DFT results

At the DFT-PBEsol level, layered hexagonal phase of ZnO containing sodium at 8.33% and indium at 8.33% of the cation sites, constrained to stay flat (relaxed lattice parameters and positions (zero stress), one Zn$_{40}$Na$_4$In$_4$O$_{48}$ SQS, no configurational averaging) (remark: not checked against measurements) shows a cell length a of 3.473 Å and a cell parameter c of 4.499 Å. At the DFT-PBEsol level, perovskite SrHfO3 with 1 C for Hf in 8 formula units (stress-free, space group P1, pseudocubic axes a ≤ b ≤ c) (remark: not checked against measurements) shows an a-axis length of 4.062 Å, a b of 4.063 Å, a unit-cell edge length c of 4.079 Å, a cell volume per formula unit of 67.30 Å³, an average bond angle at the anions bridging octahedra of 154.7 ° and a maximum deviation of the cell angles from 90° of 1.0 °. According to DFT-HSE06, polar orthorhombic (Pca21) Hf0.5Zr0.5O2 with Tb on 18.8% of the cation sites and compensating vacancies on 4.69% of the O sites (stress-free, one quasi-random Hf13Zr13Tb6O61 cell) (remark: not checked against measurements; the polar phase is strongly distorted; a more distorted form of the stress-free polar phase is lower) has a cell length a of 5.260 Å, a lattice parameter b of 5.141 Å and a cell parameter c of 5.154 Å. At the DFT (LDA) level, perovskite BaZrO3 with 2 Nd for Ba and 1 Ba vacancy in 8 formula units (lowest arrangement found, stress-free, space group Pmm2, pseudocubic axes a ≤ b ≤ c) (remark: not checked against measurements) shows an a-axis length of 4.100 Å, a b of 4.101 Å, a unit-cell edge length c of 4.107 Å, a cell volume per formula unit of 69.07 Å³ and an average bond angle at the anions bridging octahedra of 162.3 °. At the DFT-PBEsol level, B1-phase AlN with Li occupying 12.5% and Si occupying 25% of cation sites (relaxed lattice parameters and positions (zero stress), one Al$_{30}$Si$_{12}$Li$_6$N$_{48}$ SQS, no configurational averaging) (remark: not checked against measurements) shows a cell length a of 4.013 Å. At the DFT-r2SCAN level, CaAg$_2$ (space group Imma, no. 74) shows a cell length a of 4.6842 Å, a b of 7.2699 Å and a cell parameter along the c axis of 8.1183 Å. Experiment gives it a = 4.68, b = 7.26, c = 8.14 Å (diffraction, on the paper's own axes). At the DFT-PBEsol level, rutile-phase TiO$_2$ doped substitutionally with 1 Sc in place of Ti and interstitially with 1 Li per 16 formula units (lowest in energy of the arrangements tried, relaxed to σ$_{ij}$ = 0, P1 space group, indexed on the ideal rutile cell with a ≤ b) (remark: not checked against measurements; the rutile cell can't hold a distortion that may lower it) shows an a-axis length of 4.601 Å, a b of 4.662 Å, a unit-cell edge length c of 2.949 Å, a cell volume per formula unit of 31.63 Å³ and a maximum deviation of the cell angles from 90° of 0.2 °. At the DFT (LDA) level, polar Pca21 ZrO$_2$ containing 12.5 Al atoms per 100 cation sites and 3.12 compensating vacancies per 100 O sites (dopants successively filling adjacent cation sheets normal to [001]) (Zr$_{28}$Al$_4$O$_{62}$ cell at its equilibrium lattice parameters) (remark: not checked against measurements; the polar phase is strongly distorted) shows a cell length a of 5.181 Å, a lattice parameter b of 4.993 Å and a cell parameter c of 4.998 Å.